| crystal | space group | case | method | remark | result | experiment |
|---|---|---|---|---|---|---|
| Rb4BeAsP | R3m | on the lattice of Cs4BeAsP | r²SCANh | - | computed band gap 1.31 eV | - |
| Ga3AlAsSb3 | R3m, no. 160 | - | PBEsol | - | volume 27.3 Å³/atom | - |
| K2PbSnGeSe4 | Cm, no. 8 | - | mBEEF | - | median energy of the optical transitions 3.988 eV | - |
| monoclinic Cu2GeS3 | - | - | MS0 | doubtful: it includes the strain energy of another functional's geometry | energy relative to the Imm2 order -1.716 meV/atom | - |
| ordered Mo3Sn0.5Si0.5 | P4/mmm, no. 123 | - | r2SCAN | - | bulk modulus 235 GPa | - |
| RuBi4Br2 (ruthenium bismuth bromide) | I4/m, no. 87 | +2% biaxial strain in the (110) plane | vdW-DF-cx | doubtful: the cells may differ in a second way, such as a distortion that only some of them made, so their differences needn't come from the stated change | hole mass (harmonic mean over directions) 2.995 m_e | - |
| Ti2IrAl5 | C2/m | - | LDA | - | volume 14.9 Å³/atom | - |
| Tl6WO12 (thallium tungsten oxide) | R-3, no. 148 | - | HSE06 | - | computed band gap 1.36 eV | - |
| Au7Ag2In2 intermetallic | Immm, no. 71 | - | MACE-MPA-0 (machine-learned potential) | - | lowest optical phonon at the zone centre (negative if imaginary) 38.61 cm⁻¹ | - |
| Fe3Co4Ga | P4/mmm | - | RPA@PBEsol | doubtful: it includes the strain energy of another functional's geometry | formation energy -0.16 eV/atom | - |
| ordered Ta2Al0.5Ga0.5 | Cmmm, no. 65 | - | r2SCAN | - | volume 17.2 Å³/atom | - |
| Zr3PtPdNiAl3 | P-62c, no. 190 | - | PBEsol | - | density of states within about 0.4 eV of the Fermi level 0.484 states/eV per atom; energy relative to the P-6 order -1.692 meV/atom | - |
| SrCF | C2/m, no. 12 | - | HSEsol | - | mean electron effective mass 0.82 m_e | - |
| Cd2InSbO6 | R3, no. 146 | on the lattice of Mg2InSbO6 | SevenNet-0+D3(BJ) (machine-learned potential) | - | bulk modulus 248 GPa | - |
| Sr3HfZrO7 (strontium hafnium zirconium oxide) | I4mm, no. 107 | - | r2SCAN | - | density 6.026 g/cm³; mean distance to the nearest neighbour 2.191 Å; lattice constant a 4.118 Å; lattice constant c 20.95 Å; mean distance from the Zr site to its 6 nearest neighbours 2.071 Å | - |
| Ga7Bi3As2Sb2 | R3m, no. 160 | - | WC | doubtful: it includes the strain energy of another functional's geometry | formation energy -0.06 eV/atom | - |
| Co4CuSn5 | P4/mmm | - | HSE06 | - | net magnetic moment 0.44 μB/atom | - |
| TiGe3S4Se4 | P3m1, no. 156 | at 1 GPa | rev-vdW-DF2 | - | volume 20.6 Å³/atom | - |
| C10H8I2N2Pt | C2/c, no. 15 | at 1.5 GPa | r²SCAN+D3(BJ)-ATM | - | volume 11.8 Å³/atom | C10H8I2N2Pt (C2/c) at ambient pressure: volume = 13.24 Å³/atom (295 K, diffraction) |
| Ce2AgAuSn2 intermetallic | P3m1, no. 156 | - | WC | doubtful: it includes the strain energy of another functional's geometry | formation energy -0.62 eV/atom | - |
| Pd4AuCuSn4 intermetallic | Pm, no. 6 | +3.6% uniaxial strain along [010] | r2SCAN | - | volume 19.2 Å³/atom | - |
| Pb7STe6 | C2/m, no. 12 | - | HSE06 | - | computed smallest direct gap 1.064 eV | - |
| CsBiS2 | R3m | on the lattice of RbBiS2 | r2SCAN | - | shear modulus (Hill average) 24.15 GPa; Young's modulus (Hill average) 62.99 GPa; elastic constant C11 77.48 GPa; elastic constant C12 37.48 GPa; elastic constant C13 40.39 GPa | - |
| Hf5Al4 intermetallic | P6_3/mcm, no. 193 | - | HSE06 | - | volume 19.3 Å³/atom | - |
| MnFe5PtCo intermetallic | Amm2, no. 38 | - | GAM | - | volume 12.9 Å³/atom | - |
| CaGeSeO6 | P312 | - | RPA@r²SCAN | - | formation energy -1.80 eV/atom | - |
| Li2CN2 | I4/mmm | +0.5% biaxial strain in the (001) plane | HSE06@PBE | - | computed smallest direct gap 4.818 eV | - |
| Rb2MoOCl5 | I4mm, no. 107 | - | DD-r²SCANH | - | net magnetic moment 0.11 μB/atom | - |
| TiO2(B) | - | +6.75% shear strain between [001] and [010] | GFN1-xTB (tight binding) | doubtful | hole mass (harmonic mean over directions) 2.607 m_e | unstrained TiO2 (anatase, I41/amd): hole mass = 0.8 m_e (298 K) |
| Sc3Ag3VS8 | R-3m | - | PBEsol | - | density 4.428 g/cm³; mean distance to the nearest neighbour 2.513 Å; lattice constant a 7.240 Å; lattice constant c 18.98 Å; mean distance from the S site to its first shell of neighbours 2.596 Å | - |
| Ta4V6GeSi | P-3m1 | +2% biaxial strain in the (0001) plane | PET-OMAD-S (machine-learned potential) | - | volume 14.8 Å³/atom | - |
| MnRu2PdCo2 intermetallic | P4mm, no. 99 | on the lattice of MnFe2PdCo2 | HSEsol | - | computed band gap 0.00 eV | - |